Simulation summary

Formula & Symmetry & System & lab value & Functional & Remark & Result \\
\hline
Ag$_3$SbS$_2$Se$_2$ & C2 & O$_{\mathrm{S}}$, site fraction 1/8 & - & HISS+SOC & doubtful & calculated widest gap near the Fermi level 1.360 eV \\
AgAuZr$_6$ & Pm$\bar{3}$ & - & - & r2SCAN & - & lattice constant a 5.527 Å \\
Ga$_6$AgBa & P4/mmm & - & - & PBEsol & doubtful: the average over energy may be far from the value at the Fermi level itself, and can even change the other way & density of states within about 0.4 eV of the Fermi level 0.308 states/eV per atom \\
(11$\bar{2}$0) GaNiTi$_4$N$_2$ surface & P$\bar{6}$m2 & slab thickness = 7.4 Å & - & r2SCAN & - & surface energy 2.1 J/m² \\
B8 aluminum phosphide & - & P$_{\mathrm{Al}}^{0}$, simulation box of 72 atoms & - & PBEsol & - & density of states within about 0.4 eV of the Fermi level 0.191 states/eV per atom \\
ordered Ba$_{0.5}$Sr$_{0.5}$Al & Cmcm & - & - & MACE-MPA-0 (machine-learned potential) & - & lowest optical phonon at the zone centre (negative if imaginary) 54.05 cm⁻¹ \\
(10$\bar{1}$0) PbZnF$_6$ surface & R$\bar{3}$ & slab thickness = 7.6 Å & - & PBEsol & - & ionization energy 8.5 eV \\
Sr3Ti2O6 & I4/mmm & - & - & r2SCAN & - & density of states within about 0.4 eV of the Fermi level 0.333 states/eV per atom \\
potassium chromite (KCrO$_2$) & P6$_3$/mmc & v$_{\mathrm{Cr}}^{0}$, simulation box of 32 atoms & - & PBEsol+SOC & not the ground state & net spin moment of the cell 18 μB; largest spin moment on one atom 2.774 μB; largest orbital moment on one atom, in size 0.035 μB \\
Ta4FePt & P4/mcc & neutral Fe vacancy, 24-atom cell & - & rev-vdW-DF2 & - & density of states within about 0.4 eV of the Fermi level 0.990 states/eV per atom \\
Mo2S2SeTe & Pm & - & - & HSE06+D3(BJ) & doubtful: it includes the strain energy of another functional's geometry & formation energy -0.8 eV per atom \\
V$_3$TaTe$_8$ & R$\bar{3}$m & atomically thin sheet, 1L & - & r2SCAN+D3(BJ) & - & density of states within about 0.2 eV of the Fermi level 0.635 states/eV per atom; spin polarisation near the Fermi level 68.98 %; largest spin moment on one atom 1.739 μB \\
vanadium(III) chloride (VCl$_3$) & C2/m & - & VCl3 (R-3): volume 22.62 Å³/atom (diffraction) & r2SCAN+D3(BJ) & - & volume 23 Å³ per atom \\
cobalt phosphoselenide (CoPSe) & P2$_1$3 & Co$_{\mathrm{Se}}^{0}$, simulation box of 48 atoms & - & PBEsol & - & net spin moment of the cell 1 μB; largest spin moment on one atom 1.008 μB \\
InNi$_2$Mg & - & slab model of the (10$\bar{1}$0) surface, thickness ≈ 11 Å, indices referred to the ordered cell, Tl substituted for the outermost In & - & LDA & - & work function 4.7 eV \\
In4Ga2AsSb5 & P3m1 & neutral Sb-on-In antisite (site 1 of 4), 36-atom cell, from the pure elements & - & r2SCAN+rVV10 & doubtful & formation energy 1.6 eV \\
Ti10Ga6N & P-31m & Mn substituting for Ti (site 1 of 3), 1 in 20 & - & r2SCAN & - & density of states within about 0.4 eV of the Fermi level 0.804 states/eV per atom \\
ilmenite-type sodium manganese trichloride & - & - & - & DD-RSH-CAM & - & calculated band gap 7.4 eV \\
In$_5$Sc$_3$ & Cmmm & Sc$_{\mathrm{In}}^{0}$ (site 3 of 3), 32-atom cell, Sc-rich growth conditions & - & rev-vdW-DF2 & doubtful: it includes the strain energy of another functional's geometry & formation energy -0.3 eV \\
(010) In$_2$TeMoO$_8$ surface & Cmmm & slab thickness = 3.5 Å & - & r2SCAN+D3(BJ)-ATM & doubtful & work function 4.7 eV \\
ordered RhAsTe$_{0.75}$Se$_{0.25}$ & R3 & - & - & PBEsol & doubtful & static dielectric constant 31 \\
CuYS$_2$ & P2$_1$2$_1$2$_1$ & - & - & HSE06 & - & calculated smallest direct gap 2.109 eV \\
Ba4AgGe & C2/c & - & - & rev-vdW-DF2 & doubtful: it includes the strain energy of another functional's geometry & formation energy -0.3 eV per atom \\
Zr4C3P & R-3m & - & - & MACE-MPA-0 (machine-learned potential) & - & formation energy -1.0 eV per atom \\